First-principles data

We ran r²SCAN on the (001) face of Hf3SnO8 (#3) (against: SiC) and found that its semilocal ionisation energy is 7.57 eV and its semilocal electron affinity is 3.15 eV.
When the (0001) face of Cs2AgAl3F12 (#166) (atoms: as cut) is calculated with r²SCAN+rVV10, the semilocal ionisation energy is 4.19 eV and the semilocal electron affinity is -0.05 eV.
We ran r²SCAN+rVV10 on the (11-20) face of Sr3GeS4 (#160) (remark: a learned potential puts a cut that couldn't be used 0.11 J/m² lower) and found that its semilocal ionisation energy is 3.17 eV and its semilocal electron affinity is 1.65 eV.
We ran r²SCAN+rVV10 on the (001) surface of Ag3TaSe2S2 (C2) (atoms: as cut) and found that its semilocal ionisation energy is 4.83 eV and its semilocal electron affinity is 3.67 eV.
We ran r²SCAN+rVV10 on the (001) surface of ZnSb4(NH3)6S7 (P-1) (remark: from the mean of two faces 0.8 eV apart) and found that its semilocal ionisation energy is 5.48 eV and its semilocal electron affinity is 3.43 eV.
We ran r²SCAN+rVV10 on the (02-21) face of alpha-boron (#166) (remark: about 0.4 eV less on a face of like energy) and found that its semilocal ionisation energy is 5.27 eV and its semilocal electron affinity is 3.69 eV.
When the (001) face of Sn4(CO3)I6·H2O (#11) is calculated with r²SCAN+rVV10, the semilocal ionisation energy is 5.11 eV and the semilocal electron affinity is 2.85 eV.
When the (10-10) surface of K3Tl(TeO3)2 (P-3) is calculated with r²SCAN+rVV10, the semilocal ionisation energy is 4.16 eV and the semilocal electron affinity is 1.15 eV.
We ran r²SCAN on the (211) surface of BaSrTi2O6 (Fm-3m) (remark: the crystal distorts in a learned potential) and found that its semilocal ionisation energy is 6.25 eV and its semilocal electron affinity is 4.05 eV.
When the (102) face of MgAl2SiN4 (#121) is calculated with r²SCAN+rVV10, the semilocal ionisation energy is 6.12 eV and the semilocal electron affinity is 2.35 eV.
When the (102) surface of Cu2BeSnS4 (I-4) is calculated with r²SCAN, the semilocal ionisation energy is 5.59 eV and the semilocal electron affinity is 4.60 eV.
We ran r²SCAN+rVV10 on the (11-20) face of Bi6TeO12 (#148) and found that its semilocal ionisation energy is 5.10 eV and its semilocal electron affinity is 2.27 eV.
When the (110) surface of CuAlTe2 (I-42d) (atoms: as cut, against: CdTe) is calculated with r²SCAN+rVV10, the semilocal ionisation energy is 4.85 eV and the semilocal electron affinity is 3.16 eV.
We ran r²SCAN+rVV10 on the (110) face of gallium antimonide and found that its semilocal ionisation energy is 4.65 eV and its semilocal electron affinity is 4.13 eV. Experiment gives the (110) surface of GaSb (F-43m) an ionisation energy of 4.91 eV ((110) face) and an electron affinity of 4.06 eV (single crystal, (110) face, photoelectric threshold minus gap).
We ran r²SCAN on the (001) face of orthorhombic lead zirconate and found that its semilocal ionisation energy is 5.18 eV and its semilocal electron affinity is 1.91 eV.
When the (001) face of Ga2MoO6 (#136) is calculated with r²SCAN+rVV10, the semilocal ionisation energy is 5.69 eV and the semilocal electron affinity is 4.70 eV.